Crystal & Space group & Functional & Remark & Result & experiment \\
\hline
Nb1 Ti1 & P2$_{1}$/m & r2SCAN & - & density 6.65 g/cc; formation energy ΔE$_{cp}$ relative to the most competing phases 24 meV per atom; cohesive energy (E$_{coh}$) 5.53 eV atom⁻¹; total DOS at the Fermi energy 1.24 per eV per atom & - \\
Be1 Co1 Fe1 V1 & P4$_{2}$/mmc & r2SCAN & - & average volume per atom 10.1 Å³/atom & - \\
H2 Ni1 O3 Sr3 & P4/mmm & r2SCAN & - & formation energy from the elements -1.99 eV atom⁻¹ & - \\
V2O3(OH) & Pmc21 & r2SCAN+U+rVV10 & - & density 4.14 g/cc; formation energy ΔE$_{cp}$ relative to the most competing phases 12 meV per atom & - \\
TlPt2S3 & R-3m & r2SCAN+rVV10 & - & density 8.76 g/cc; formation energy ΔE$_{cp}$ relative to the most competing phases 6 meV per atom; cohesive energy (E$_{coh}$) 4.49 eV atom⁻¹ & - \\
Y5S7 & C2/m & r2SCAN & - & net magnetization 0.00 μB per atom & - \\
CuBr (cuprous bromide) & P6$_{3}$/mmc & r2SCAN+D4 & - & formation energy from the elements -0.18 eV atom⁻¹ & CuBr (F-43m): formation enthalpy -104.6 kJ/mol, or -0.5421 eV/atom (298 K) \\
FeCoIr & I4mm & PBE & - & average volume per atom 12.5 Å³/atom & - \\
As3 Cs2 K1 Zn3 & P6$_{3}$/mmc & r2SCAN+rVV10 & - & formation energy from the elements -0.58 eV atom⁻¹ & - \\
Mn2 Na3 O12 Sb3 & P1 & r2SCAN+U & - & average volume per atom 12.1 Å³/atom & - \\
Be2 C1 N2 Ti2 & R$\bar{3}$m & r2SCAN & - & net magnetization 0.00 μB per atom & - \\
low-cristobalite gallium orthophosphate & - & r2SCAN0 & - & formation energy from the elements -2.39 eV atom⁻¹ & GaPO4 (trigonal, P3121): formation enthalpy -1413 kJ/mol \\
Ca1 Cl4 Pb1 & I4$_{1}$/amd & r2SCAN+rVV10 & - & net magnetization 0.00 μB per atom & - \\
pyrochlore lanthanum cerate & - & r2SCAN & - & average volume per atom 15.9 Å³/atom & - \\
Co4 Ti1 Zr3 & Im$\bar{3}$m & r2SCAN & - & density 7.34 g/cc; cohesive energy (E$_{coh}$) 5.39 eV atom⁻¹; total DOS at the Fermi energy 0.536 per eV per atom & - \\
Hg1 O2 Rb2 & I4/mmm & PBE & - & average volume per atom 25.8 Å³/atom & volume 24.39 Å³/atom (diffraction) \\
LaCoSn & P4/nmm & PBE & - & net magnetization 0.26 μB per atom & - \\
F4 Na4 Ni1 O1 & R3m & r2SCAN+U & - & formation energy ΔE$_{cp}$ relative to the most competing phases 70 meV per atom & - \\
(H3O)Cl·H2O & P21 & r2SCAN+rVV10 & - & average volume per atom 10.3 Å³/atom & H5ClO2 (P21/c): volume 9.90 Å³/atom (diffraction) \\
Rb2MgS2 & Ibam & HSEsol & - & calculated band gap E$_{g}$ 3.68 eV & - \\
As2 Fe1 K1 & P2$_{1}$/m & PBE & - & maximum magnetic moment on an individual atom 1.99 μ_B; saturation magnetization 0.00 T; spin polarization ratio at the Fermi energy (absolute value) 0.0 %; FM stabilisation energy against the most favourable competing order -65 meV per magnetic atom & - \\
Ge2 Nd1 Rh2 & I4/mmm & PBE & 4f levels left out & calculated band gap E$_{g}$ 0.00 eV & - \\
LuHfNbO6 & P1 & r2SCAN & - & density 8.59 g/cc; cohesive energy (E$_{coh}$) 7.30 eV atom⁻¹ & - \\
Re1 Zn1 & R$\bar{3}$m & r2SCAN & - & average volume per atom 14.3 Å³/atom & - \\